DFT results

SbGaSe2Te (R3m), sheet, 1 layer by PBE+D3(BJ) -> enthalpy of formation -0.21 eV atom⁻¹
potassium hexafluoroplatinate (K$_{2}$PtF$_{6}$) (P-3m1, No. 164), Rb at the K position, 1 in every 12 substituted by DFT-PBE -> cell length a 5.917 angstrom, lattice constant c 4.773 angstrom, average distance from the dopant site to its 12 nearest neighbors 3.007 angstrom, relative change in volume per atom 1.065 %
In2AlAs3 (I-4m2), (100) surface, 10.5 Å film by r2SCAN+D3(BJ) (remark: doubtful: it includes the strain energy of another functional's geometry) -> surface energy γ 0.79 J m-2
hexagonal tantalum disilicide (0001), t_film = 8.8 Å by DFT-PBE -> density of states within about 0.2 eV of the Fermi energy 0.760 states/eV per atom
CoNiSi (100) (Pnma), t_film = 9.8 Å by DFT-PBE -> surface energy γ 2.28 J m-2
Re₃Co (10-10) (P6₃/mmc), t_film = 13.8 Å by DFT (LDA) -> surface energy γ 3.77 J m-2
InGaAl₄As₆ (P2), antimony-for-arsenic substitution (SbAs) (next to 4 Al), 1 in every 12 substituted by DFT-r2SCAN -> cell length a 5.795 angstrom, b 5.796 angstrom, lattice constant c 9.120 angstrom, average distance from the dopant site to its 4 nearest neighbors 2.618 angstrom, relative change in volume per atom 2.227 %
TiTaSi₄ (Amm2), neutral titanium monovacancy (VTi), 30-atom simulation cell by DFT-PBE -> density of states within about 0.4 eV of the Fermi energy 0.322 states/eV per atom
HfMoN₂ (11-20) (P-6m2), t_film = 5.9 Å by DFT-PBEsol -> nearest-neighbor distance averaged over all atoms 2.076 angstrom, film thickness (nucleus to nucleus) 4.522 angstrom, minimum atomic pair distance r_min 2.000 angstrom
CoCuBC (Amm2), Ru substituting for Co, 1 in 8 by DFT-PBEsol -> substitutional energy 0.49 eV
Hf₂Ag (I4/mmm), scandium-for-hafnium substitution (ScHf), dopant: Sc, 5.56% by DFT-r2SCAN -> cell length a 3.198 angstrom, lattice constant c 11.95 angstrom, average distance from the dopant site to its 12 nearest neighbors 3.090 angstrom, relative change in volume per atom 0.129 %
titanium orthosilicate (TiSiO₄) (Pmn2₁) by DFT-PBE -> average volume per atom 9.4 Å3/atom
ordered Zr₀.₅Ti₀.₅N (R-3m), molybdenum-for-titanium substitution (MoTi), 1 in every 7 substituted by DFT-PBEsol -> density of states within about 0.4 eV of the Fermi energy 0.400 states/eV per atom
cadmium chloride (CdCl₂) (R-3m), two-dimensional (2D) nanosheet, N = 3 layers by HSE06@PBE -> theoretical smallest valence-to-conduction band gap at the same k-point 4.979 eV [measured: bulk CdCl2 (R-3m): band gap 6.4 eV (single crystal, near-normal-incidence reflectance)]
BaSe2 (C2/c) by WC -> average volume per atom 32.2 Å3/atom [measured: volume 33.10 Å³/atom (diffraction)]
Li₄AgCl₅ (100) (I4/mmm), t_film = 3.7 Å by DFT-PBE -> valence band maximum below the vacuum level 6.38 eV
ordered Sr₀.₅Ca₀.₅TiO₃ (I-42m) by DFT-PBEsol -> mass density 4.646 g/cm3, nearest-neighbor distance averaged over all atoms 2.057 angstrom, cell length a 5.407 angstrom, lattice constant c 7.809 angstrom, average distance d_avg from Sr to the 12 nearest atoms 2.735 angstrom, average distance d_avg from Ca to the 12 nearest atoms 2.728 angstrom
cubic sodium sulfide, neutral sulfur interstitial (Sᵢ), 48-site supercell, μ_S at the S-rich limit by PBE+D3(BJ) (remark: doubtful: it includes the strain energy of another functional's geometry) -> E_form 0.60 eV
Na₂NiTiO₄ (P2/m), neutral nickel-on-sodium antisite (NiNa) (site 2 of 2), 32-atom simulation cell by DFT-PBE (remark: doubtful: the cell's symmetry or starting geometry may have kept it from a lower structure) -> maximum local spin moment 1.518 μ_B
TiO2(B) (C2/m), (001) surface, 18.8 Å film by PW91 -> theoretical bandgap 2.55 eV [measured: TiO2 (TiO2 (B), C2/m): band gap 3.0 eV (n-type)]
ordered Sn₀.₅Si₀.₂₅Ge₀.₂₅O₂ (Immm) by DFT (LDA) -> directional harmonic mean hole mass ⟨1/mh*⟩⁻¹ 1.295 m0, Voigt–Reuss–Hill shear modulus 120.7 GPa, aggregate Young's modulus Y (VRH) 310.5 GPa, largest normal-mode wavenumber at the simulation cell's Brillouin-zone center 822.6 cm-1, excess enthalpy over a mechanical mixture of Cmmm SnGeO₄ and Cmmm SnSiO₄ 2.603 meV atom⁻¹
Bi4S3Te3 (Cm), Se substituting for S (site 1 of 3), 1 in 9 by PBE+D3 (remark: doubtful: it includes the strain energy of another functional's geometry) -> substitutional energy 0.11 eV
FeS, sheet by WC -> work function φ 4.76 eV
2H-tungsten disulfide (P6₃/mmc), two-dimensional (2D) nanosheet, 1L by optB88-vdW -> cleavage energy Ecl 0.45 J m-2